Simulation summary

Formula & Space group & System & measured & Method & Result \\
\hline
cubic NbRh₃ & Pm3̄m, cubic & (221) slab & - & r²SCAN+rVV10 & specific surface energy 3.14 J/m2 \\
Ag2NiO2 & C2/m & - & volume = 11.82 Å³/atom (diffraction) & r²SCAN & volume per atom 11.9 A^3/atom \\
Ga3InSb4 at +1.2% strain & - & - & - & PBEsol & energy of formation from the binary constituents 13.3 meV atom⁻¹ \\
Cu2Be2Te3 & I-4m2 & - & - & HSE06+D3 & volume per atom 19.9 A^3/atom \\